Simulation summary

Formula; Symmetry; Case; Method; Lattice parameter a [Å]; Lattice parameter b [Å]; c lattice constant [Å]; Mass density [g/cc]; Mean distance to the closest neighbouring atom [Å]; Shortest Te–X distance (X in the first shell) [Å]; measured
α-As2Te3; C2/m; -1% biaxial strain in the (001) plane; HSE06+D3; 14.32; 3.952; 9.987; 6.285; 2.679; 2.627; "As2Te3 (C2/m): a = 14.337, b = 4.015, c = 9.887 Å (powder diffraction, on the paper's own axes); unstrained As2Te3 (C2/m): density = 6 g/cm³ (300 K)"